| formula | space group | system | measured | functional | remark | result |
|---|---|---|---|---|---|---|
| RbNbS5 | No. 14 | - | - | r2SCANh | - | computed energy gap 2.22 eV |
| B2 PdAl | - | element: Pd | - | r2SCAN, harmonic | - | r2SCAN rms vibrational amplitude of Pd per Cartesian direction at 298 K 0.093 Å |
| MnGeO4 | No. 109 | - | - | r2SCAN+U | - | largest atomic magnetic moment 2.58 Bohr magnetons; magnetization 0.00 T; ferromagnetic stabilization energy relative to the lowest competing magnetic order -14 meV per magnetic atom |
| Gd5Ni2Sb | No. 140 | - | - | r2SCAN+rVV10 | - | modulus of rigidity 16 GPa; modulus of elasticity 45 GPa |
| Ti4O5 | No. 87 | wavelength: 633, thickness: 10 | - | DFT-r2SCAN | - | polarization contrast in reflectance at 633 nm 4 points |
| rock-salt magnesium telluride | - | - | MgTe (P63mc): volume 32.42 Å³/atom (diffraction) | DFT-r2SCAN | - | cell volume per atom 26.3 Å³ per atom |
| thorium titanate | No. 12 | - | density 6.13 g/cm³ (synthetic, calcined hydroxides, X-ray diffraction) | DFT-HSE06 | - | computed smallest valence-to-conduction band separation at the same k-point 4.99 eV; computed band gap including spin-orbit coupling 4.65 eV; density 6.11 g/cm3; formation energy with respect to competing phases -2 meV atom⁻¹ |
| Ag2HgSiTe2Se2 | No. 1 | no spin | - | HSEsol | - | E_form -0.26 eV/atom |
| (011) Pd4InGe surface | No. 62 | - | - | DFT-r2SCAN | - | WF 4.47 eV |
| Ag2HgGeTe4 | No. 82 | - | - | G0W0 with the Wannier-Mott model (from r2SCAN) | with the binding by the Wannier-Mott model | computed optical bandgap at the G0W0/BSE level 0.41 eV; lowest G₀W₀-BSE excitation energy at Q = 0 0.41 eV |
| LaAl | No. 63 | - | - | r2SCAN, for the best-conducting or the mean polarisation | above a zero of ε1 at 0.54 eV that is too damped to count | lowest plasmon energy ħω_p (highest-conductivity or averaged polarization) 12.10 eV |
| disodium hexatitanate | No. 12 | - | volume 12.20 Å³/atom (diffraction) | DFT-r2SCAN | - | cell volume per atom 12.2 Å³ per atom |
| (0001) calcium thioaluminate surface | No. 166 | - | - | r2SCAN+rVV10 | - | VBM depth below vacuum 5.63 eV |
| Mn3Co4Ge | No. 139 | - | - | DFT-r2SCAN | - | largest atomic magnetic moment 3.08 Bohr magnetons; magnetization 1.65 T; unsigned degree of spin polarisation at EF 92 %; ferromagnetic stabilization energy relative to the lowest competing magnetic order 106 meV per magnetic atom |
| Sr3Be2O5 | No. 14 | - | - | DFT-r2SCAN | - | ε∞ (r2SCAN) 3.18 |
| RbAg2PO4 | No. 121 | - | - | DFT-r2SCAN | - | net magnetization 0.00 μB per atom |
| Na3SiTe3 | No. 14 | - | density 3.7 g/cm³ (K6Sn2Te6 type, direct density measurement) | DFT-r2SCAN | - | density 3.65 g/cm3; formation energy with respect to competing phases 2 meV atom⁻¹; cohesive energy 2.93 eV/atom |
| Y4NiS3 | No. 13 | - | - | phonons alone in r2SCAN, at 300 K | - | r2SCAN electron mean free path at 300 K, including any spin-orbit correction 4.6 nm; intrinsic (phonon-limited) resistivity ρe-ph at T = 300 K (r²SCAN plus SOC correction, if any) 92.51 μΩ cm |
| K2CuTaSe4 | No. 70 | - | volume 28.92 Å³/atom (293 K, diffraction) | r2SCAN+rVV10 | - | cell volume per atom 28.5 Å³ per atom |
| Ca2HfO4 | Pbam | - | - | DFT-HSE06 | - | 300 K lattice thermal conductivity (LTC) along a from the Peierls–Boltzmann equation using HSE06 6.22 W/(m·K); lattice thermal conductivity along the b axis at 300 K from the Boltzmann transport equation with HSE06 5.82 W/(m·K); lattice part of the thermal conductivity parallel to c at 300 K (Boltzmann transport theory, HSE06 hybrid DFT) 13.97 W/(m·K); phonon mean-free-path at a normalised accumulated thermal conductivity of 0.5 at 300 K (Peierls–Boltzmann equation, HSE06) 23.3 nm; average isotopically pure lattice thermal conductivity at 300 K (BTE, HSE06) 8.74 W/(m·K); four-phonon scattering fraction for heat-carrying phonons at 300 K (BTE, HSE06) 5.7 % |
| Pd2InTe | No. 187 | - | - | DFT-PBEsol | - | bulk modulus 115 GPa |
| Ba4Ag3Zn | No. 25 | - | - | r2SCAN+rVV10 | - | net magnetization 0.00 μB per atom |
| GaSnS3 | No. 162 | - | - | r2SCAN+rVV10 | - | computed energy gap 0.37 eV |
| Ba2NdAlO5 | P21 | - | - | r2SCAN+rVV10 | 4f moments left out | net magnetization 0.00 μB per atom |
| Ba2ZrS4 | P42/ncm | - | - | r2SCAN+rVV10 | - | E_form -2.25 eV/atom |
| Zn3SbI3 | No. 6 | carriers: both | - | HSE06 with spin-orbit coupling where it matters, averaged at 300 K | - | HSE06 mean hole effective mass mh* 0.34 m_0 |
| CdInSbTe | No. 160 | - | - | phonons at Γ and the response to a field (r2SCAN+rVV10) | - | relative permittivity εr (static, AMSET input) 13.7; effective PO phonon energy ħω_PO 21 meV |
| Ca4Cd3Pb | No. 139 | - | - | DFT-r2SCAN | - | computed energy gap 0.00 eV |
| CdIn2GeAs4 | No. 121 | - | - | Boltzmann equation in r2SCAN+rVV10 | - | κL anisotropy (max/min) at 300 K from the r²SCAN phonon BTE 1.08; smallest eigenvalue of the κL tensor at 300 K (r2SCAN-BTE) 9.30 W/(m·K); mean fractional phonon linewidth ⟨Γ/ω⟩ at T = 300 K from vdW-corrected r²SCAN 1.1 %; directionally averaged lattice thermal conductivity κL at 300 K from the r2SCAN phonon BTE 9.78 W/(m·K) |
| LiCaMgSiN3 | C2/m | - | - | DFT-r2SCAN | - | κ_lat along the a axis at 300 K from the phonon Boltzmann equation in r2SCAN 6.08 W/(m·K); b-axis lattice thermal conductivity at 300 K from the Boltzmann transport equation with r2SCAN 4.56 W/(m·K); lattice thermal conductivity along [001] at 300 K obtained by solving the BTE with r2SCAN force constants 5.80 W/(m·K); r2SCAN BTE mean free path Λ50 at 50% thermal conductivity accumulation at 300 K 13.2 nm; Tr(κL)/3 of the isotopically pure material at 300 K (BTE, r2SCAN functional) 5.56 W/(m·K); 4ph scattering rate Γ_4ph normalised by the total rate for heat-carrying modes at 300 K (BTE with r2SCAN force constants) 11.6 % |
| SrMnBiF | No. 129 | gap: HSE06 | - | Meep, on r2SCAN with the gap of HSE06 | - | mask ΔBF between two pitches 11.9 nm; contrast for dense lines and spaces on the mask 93.0 % |
| Ga4Sb3As | P-43m | (111) surface | - | r2SCAN+rVV10 | may be polar | specific surface energy 0.90 J m⁻² |